Simulation summary

[SevenNet-l3i5 (machine-learned potential)] Ca2Au4Ga3Sn (P-4m2), neutral Sn-on-Ga antisite (4-fold site), 30-atom cell, from the pure elements: energy of formation = 0.2 eV
[PBEsol] SiC (silicon carbide) (Cmc21): V/N = 10 Å³/atom; vs lab value: volume = 10.35 Å³/atom (292 K, diffraction)
[PET-OMat-S (machine-learned potential)] Sc3RhGa3Si2(10-10) (P-62m), 11.3-Å-thick slab: E_surf = 1.3 J/m^2
[HSE06] LiMnPO5 (P-1), neutral manganese on the lithium site (Mn_Li), 32-atom supercell, referenced to the pure elements: energy of formation = -0.2 eV
[AK13] MgSnC2O6 (R-3), aluminum replacing carbon (Al_C), 1-in-14 replacement: total spin magnetic moment of the cell = 0.999 μ_B, max. atomic spin moment ms = 0.138 μ_B
[r2SCAN+D3(BJ)-ATM] Al (aluminum) (P4132), zinc on a lattice site (Zn_Al) (site 1 of 2), 1-in-40 replacement (remark: doubtful): DOS near EF (about ±0.4 eV) = 0.359 states/eV per atom
[OFR2] Pd2In3 (P-3m1), tin replacing palladium (Sn_Pd), 25% Sn doping: DOS near EF (about ±0.4 eV) = 0.432 states/eV per atom
[PBEsol+DMFT] Fe2CoPt(100) (I-4m2), 5.4-Å-thick slab: max. long-lived d moment (PM state) = 2.731 μ_B, largest instantaneous d-shell moment m_inst = 2.879 μ_B
[PBEsol] NaIO3 (Pnma), (100) surface, 6.4 Å film: EA = 3.4 eV
[HSE06] Fe4Zn3, slab cut parallel to the (001) plane, ~10 Å thick ({100} of the parent cubic lattice): DOS near EF (about ±0.2 eV) = 0.345 states/eV per atom, degree of spin polarisation around EF = -21.61 %, max. atomic spin moment ms = 2.934 μ_B
[HSE06] TaAs2 (tantalum diarsenide), slab cut parallel to the (101) plane, around 10 angstroms thick, outermost arsenic swapped out for germanium: electron work function = 4.7 eV
[HSE06+D3(BJ)] BiSAt (P21/m), neutral Cu interstitial, 24-atom cell: theoretical widest gap in the density of states around EF = 1.634 eV, theoretical ε(lowest unoccupied) − ε(highest occupied) = 0.000 eV
[PBEsol] HfV2O7 (hafnium pyrovanadate) (Pa-3), antimony replacing hafnium (Sb_Hf), 1-in-4 replacement (remark: doubtful): total spin magnetic moment of the cell = 0.407 μ_B, max. atomic spin moment ms = 0.056 μ_B
[PET-OMAD-S (machine-learned potential)] TiWMoAl (F-43m): wavenumber of the lowest-lying optical phonon at the Brillouin zone centre (negative if imaginary) = 129.2 cm-1
[r²SCAN] Cs4IrO4(010) (C2/m), 6.7-Å-thick slab: mean nearest-neighbor separation = 2.308 Å, extent of the slab's atomic coordinates along the surface normal = 5.392 Å, shortest interatomic distance = 1.927 Å
[HSEsol] SnPtS3Te (Cm), neutral Te-on-Sn antisite (site 2 of 2), 24-atom cell: DOS near EF (about ±0.4 eV) = 0.077 states/eV per atom